Br1 I1 Nb1 O1, two-dimensional structure, -0.75% biaxial strain in its plane by LAK (remark: doubtful) -> hole effective mass mh* harmonically averaged over directions 2.996 mₑ
LaCu2InO4 (space group C2/m), +1% biaxial strain in the (001) plane by SevenNet-0 (machine-learned potential) (remark: without LO-TO splitting) -> highest Γ-point phonon frequency 638 cm⁻¹
hexagonal BaTiO3 (space group P63/mmc), -1% uniaxial strain along [1-100] by DFT (r2SCAN) -> V/N 13.1 Å³/atom [measured: unstrained BaTiO3 (P63/mmc): volume 13.21 Å³/atom (296 K, diffraction)]
CoAuB2 (space group Amm2) by DFT (PBEsol) (remark: doubtful) -> unit-cell edge length c 8.379 Å
S8 Sn3 Zr1 (space group #166), +0.75% biaxial strain in the (0001) plane by HSE06@PBE -> theoretical smallest direct gap 1.627 eV
CsRbLi4Cl6 (space group C2/m), +1% biaxial strain in the (001) plane by DFT (PBE) -> V/N 24.9 Å³/atom
Tl2CsScF6 (space group I4/m) by r²SCAN0 -> theoretical smallest direct gap 6.389 eV
β-silicon nitride, -0.8% biaxial strain in the (0001) plane by DFT (PBEsol) -> V/N 10.3 Å³/atom [measured: unstrained Si3N4 (P63/m): volume 10.40 Å³/atom (295 K, diffraction)]
As1 Ba1 Bi1 Mn1 (space group #119), on the lattice of BaMnSbBi by DFT-LDA -> magnetization M 0.00 μB per atom
C2 Ti1 Zr1 (space group #12) by PET-OMAD-S (machine-learned potential) -> softest optical mode frequency at q = 0 (negative if unstable) 204.7 cm⁻¹
R8 germanium by DFT (PBEsol) -> ρ 5.883 g cm⁻³, average distance from each atom to its closest neighbor 2.480 Å, lattice parameter a 9.851 Å, unit-cell edge length c 5.854 Å, average of the 4 shortest interatomic distances from the Ge site 2.489 Å [measured: Ge (diamond, Fd-3m): density 5.32 g/cm³ (298 K)]
cubic perovskite AlBiO3 (space group Pm-3m), at 2.5 GPa by DFT (r2SCAN) -> lattice parameter a 3.743 Å, ρ 8.993 g cm⁻³, average distance from each atom to its closest neighbor 2.026 Å, shortest bond length from Al to its first coordination sphere 1.871 Å, maximum distance from Al to its first-shell neighbors 1.871 Å, ΔV/V0 -1.146 % [measured: AlBiO3 (perovskite, R3c) at ambient pressure: density 8.201 g/cm³ (from unit-cell volume)]
Ca3PCl3 (space group Pm-3m), +1.2% shear strain between [110] and [001] by PBE+D3 -> energy difference ΔE with respect to the unstrained lattice 0.240 meV atom⁻¹, shear stress τ 0.248 GPa
As3 In5 P2 (space group #44) by GFN1-xTB (tight binding) -> bulk modulus 58 GPa
GaAlSe3 (space group Cm) by DFT (PBEsol) -> V/N 22.0 Å³/atom
MnSO4 (space group Cmcm), +1.5% biaxial strain in the (100) plane by PBE+U -> magnetization M 0.83 μB per atom